First-principles data

At the LAK level, InNaO in P4/mmm shows a density of electronic states g(E) within roughly 0.2 eV on either side of the Fermi level of 0.171 states/eV per atom and an average electron speed at the Fermi level of 7.640 10⁵ m/s.
According to r2SCAN+rVV10, ZnSiN2 in P-6m2 has a mean atomic volume of 11.4 Å^3/atom.
At the GLLB-SC level, In2GaAlN4 in Pm shows a theoretical electronic band gap of 1.57 eV.
At the DFT (LDA) level, anatase TiO2 in I41/amd (+2% biaxial strain in the (001) plane) (remark: without LO-TO splitting) shows a top zone-centre optical mode of 593 cm-1. Experimentally, unstrained TiO2 (anatase, I41/amd) has a highest zone-centre phonon of 639 cm⁻¹ (powder, Raman).
At the DFT-PBE level, WRu4Ir in Amm2 (-3.6% uniaxial strain along [100]) shows a density of electronic states g(E) within roughly 0.2 eV on either side of the Fermi level of 0.804 states/eV per atom.
According to PBE+D3(BJ), SiGe5N8 in Pm (-3% biaxial strain in the (010) plane) has a direction-averaged hole mass m_h (harmonic mean) of 1.274 m_0.
According to vdW-DF, CdInAlO4 in Imma (+3.38% shear strain between [001] and [100]) has a theoretical direct band gap of 1.556 eV.
According to DFT (LDA), Ti3Cu2Al in Pmmn (+2.4% uniaxial strain along [010], other dimensions held) has a density of electronic states g(E) within roughly 0.4 eV on either side of the Fermi level of 0.646 states/eV per atom, a strain energy per atom of 4.125 meV per atom and a tension-positive uniaxial stress of 4.154 GPa.